Simulation summary

With GW (G0W0@r2SCAN), we obtain for a substitutional Se impurity at the Te site (SeTe) (8-fold site) in SrTe<sub>2</sub> (space group Pnma, No. 62) (doped with 12.5% selenium) a calculated widest gap in the density of states around E<sub>F</sub> of 0.867 eV and a calculated highest occupied to lowest unoccupied eigenvalue gap of 0.867 eV.
Calculations on a substitutional Cu impurity at the Pd site (CuPd) in Ca<sub>2</sub>PdH<sub>4</sub> (space group I4/mmm, No. 139) (1-in-5 replacement) with HSE06 yield a calculated widest gap in the density of states around E<sub>F</sub> of 0.797 eV and a calculated highest occupied to lowest unoccupied eigenvalue gap of 0.000 eV.
Calculations on BaAg<sub>2</sub>SiSe<sub>2</sub>Te<sub>2</sub> (space group C2, No. 5) with HSE06 yield a calculated widest gap in the density of states around E<sub>F</sub> of 1.080 eV and a calculated highest occupied to lowest unoccupied eigenvalue gap of 1.080 eV.
With r2SCANh, we obtain for monoclinic CaGe<sub>2</sub>O<sub>5</sub> a calculated widest gap in the density of states around E<sub>F</sub> of 4.276 eV and a calculated highest occupied to lowest unoccupied eigenvalue gap of 4.276 eV.
With GAM, we obtain for Se substituting for O in ScOF (space group P41212) (1 in 16) a calculated widest gap in the density of states around E<sub>F</sub> of 3.076 eV and a calculated highest occupied to lowest unoccupied eigenvalue gap of 3.076 eV.
With HISS, we obtain for palmierite-type Ba<sub>3</sub>Nb<sub>2</sub>O<sub>8</sub> (space group R-3m, No. 166) a calculated widest gap in the density of states around E<sub>F</sub> of 6.911 eV and a calculated highest occupied to lowest unoccupied eigenvalue gap of 6.911 eV.
With r2SCAN, we obtain for Pb substituting for Y (site 2 of 2) in Gd3YO6 (space group R-3) (1 in 4) a calculated widest gap in the density of states around E<sub>F</sub> of 2.302 eV and a calculated highest occupied to lowest unoccupied eigenvalue gap of 0.401 eV.
Measurements on TiO2 (P42/mnm) find a band gap of 3.0 eV (rutile, bulk). With GFN1-xTB (tight binding), we obtain for rutile titanium(IV) oxide a calculated widest gap in the density of states around E<sub>F</sub> of 1.492 eV and a calculated highest occupied to lowest unoccupied eigenvalue gap of 1.492 eV.
Experimentally, LaVO4 (monoclinic monazite, P21/c) has a band gap of 3.5 eV (powder). With PBEsol, we obtain for zircon-type lanthanum orthovanadate a calculated widest gap in the density of states around E<sub>F</sub> of 3.000 eV and a calculated highest occupied to lowest unoccupied eigenvalue gap of 3.000 eV.
Calculations on a neutral Ga-on-In antisite (site 1 of 3) in In3Ga2P4Sb (space group P1) (40-atom cell) with r2SCAN+rVV10 yield a calculated widest gap in the density of states around E<sub>F</sub> of 0.730 eV and a calculated highest occupied to lowest unoccupied eigenvalue gap of 0.730 eV.
Calculations on a substitutional Pt impurity at the Ni site (PtNi) in O1-nickel(IV) oxide (1-in-9 replacement) with B3PW91 yield a calculated widest gap in the density of states around E<sub>F</sub> of 2.486 eV and a calculated highest occupied to lowest unoccupied eigenvalue gap of 2.486 eV.
With HSE06, we obtain for a substitutional Sb impurity at the S site (SbS) in NaIrS<sub>2</sub> (space group R-3m, No. 166) (1-in-26 replacement) (remark: doubtful: the cells may be in different spin or electronic states, so their differences needn't come from the stated change) a calculated widest gap in the density of states around E<sub>F</sub> of 1.894 eV and a calculated highest occupied to lowest unoccupied eigenvalue gap of 0.000 eV.
With HSE06, we obtain for Li4Cl3Br (space group Pm-3m) a calculated widest gap in the density of states around E<sub>F</sub> of 7.416 eV and a calculated highest occupied to lowest unoccupied eigenvalue gap of 7.416 eV.
Calculations on a Zn atom occupying a B lattice site (next to 4 N) in B5N3P2 (space group Imm2) (1-in-35 replacement) with r2SCAN+rVV10 yield a calculated widest gap in the density of states around E<sub>F</sub> of 0.311 eV and a calculated highest occupied to lowest unoccupied eigenvalue gap of 0.000 eV.
Calculations on a neutral vacant As site (VAs) in Al<sub>4</sub>P<sub>3</sub>As (space group Amm2, No. 38) (cell size N<sub>atoms</sub> = 32) with HSE06 yield a calculated widest gap in the density of states around E<sub>F</sub> of 1.154 eV, a total magnetic moment per cell of 1 μB and a maximum site-projected spin moment of 0.078 μB.
Calculations on a neutral vacant Se site (VSe) (next to 1 Cd and 3 Mg) in MgCd<sub>2</sub>Zn<sub>2</sub>Se<sub>5</sub> (space group R3m, No. 160) (cell size N<sub>atoms</sub> = 40) with PBEsol yield a calculated widest gap in the density of states around E<sub>F</sub> of 0.945 eV and a calculated highest occupied to lowest unoccupied eigenvalue gap of 0.945 eV.